Calculated properties

hexagonal CrN2 [P-6m2, hexagonal] was studied in r2SCAN, where its shear modulus of elasticity equals 253 GPa, its E-modulus equals 610 GPa, its Poisson's ratio σ equals 0.21, its crystal density equals 5.69 g cm⁻³, its B equals 328 GPa and its universal anisotropy factor A_U equals 0.64. In the lab, CrN2 (P63/mmc) shows a bulk modulus of 286 GPa (in situ high-pressure X-ray diffraction). tetragonal Hf5TaFe4 [P4/mmm, tetragonal] was studied in r2SCAN, where its number of 5d electrons per hafnium atom in filled states equals 3.1, its DOS-weighted average of E − E_F over occupied Hf 5d states equals -2.21 eV, its number of 5d electrons per tantalum atom in filled states equals 4.0, its DOS-weighted average of E − E_F over occupied Ta 5d states equals -1.67 eV, its number of 3d electrons per iron atom in filled states equals 6.9 and its DOS-weighted average of E − E_F over occupied Fe 3d states equals -1.55 eV. monoclinic Fe2Cl3F [C2/m, monoclinic] was studied in r²SCAN+U+rVV10, where its hole eff. mass (b direction) equals 9.6 mₑ. Within r2SCAN, monoclinic SrIn2Sn [P21/m, monoclinic] is found to have a R(450 nm) of 57 %, a R(550 nm) of 58 %, a R(633 nm) of 58 % and a R(650 nm) of 58 %. Within r2SCAN, SrPd3Ga9 [C2/m] is found to have a L* of 86, a color coordinate a* of -1, a yellowness (b*) of 2 and a chroma C* of 2. Within r2SCAN, tetragonal CuZn2F6 [P42/mnm, tetragonal] is found to have a band gap pressure coefficient of 2.8 meV/GPa, a calculated hydrostatic deformation potential of the gap (dE_g/dlnV) of -0.34 eV, a calculated change in the smallest direct energy gap per unit volumetric strain of -0.35 eV, a d(log moment)/d(log volume) of 0.02 and a B of 122 GPa. Within r2SCAN, monoclinic IrPdSb [P21/m, monoclinic] is found to have a free-carrier plasma frequency of 3.05 eV, an rms Fermi velocity ⟨v_F²⟩^(1/2) of 5.68 ×10⁵ m/s, a product of electrical resistivity ρ and carrier mean free path λ of 31.1 ×10⁻¹⁶ Ω m², a smallest principal plasma frequency of 2.89 eV, a largest intraband plasma frequency of 3.22 eV and a best-axis ρλ of 28.2 ×10⁻¹⁶ Ω m². Within r2SCAN, monoclinic Sr2UPuN4 [P2/m, monoclinic] is found to have a volume per atom of 16.6 Å^3/atom. orthorhombic GaAsO3 [Pcca, orthorhombic] was studied in r2SCAN, where its hole effective mass along a equals 0.71 mₑ, its hole eff. mass (b direction) equals 1.6 mₑ and its hole effective mass along [001] equals 2.3 mₑ. Within r²SCAN+U+rVV10, rhombohedral Mn(OH)F [R3m, rhombohedral] is found to have an in-plane (ab) hole effective mass of 11 mₑ and a hole effective mass along [001] of 26 mₑ. hexagonal MnNb4S8 [P63/mmc, hexagonal] was studied in r2SCAN, where its number of 3d electrons per manganese atom in filled states equals 5.3, its DOS-weighted average of E − E_F over occupied Mn 3d states equals -3.25 eV, its number of 4d electrons per niobium atom in filled states equals 4.1, its number of 3p electrons per sulfur atom in filled states equals 4.5 and its DOS-weighted average of E − E_F over occupied S 3p states equals -3.62 eV. tetragonal CeMn2UO8 [I-4, tetragonal] was studied in r²SCAN+U shifted to the HSE06 gap, where its static refractive index n(0) equals 2.61, its high-frequency dielectric constant ε_∞ equals 6.84, its n at 589 nm equals 3.11, its long-wavelength birefringence equals 0.255, its 589 nm birefringence equals 0.530 and its direct-transition absorption onset at α = 1 × 10⁴ cm⁻¹ equals 1.86 eV.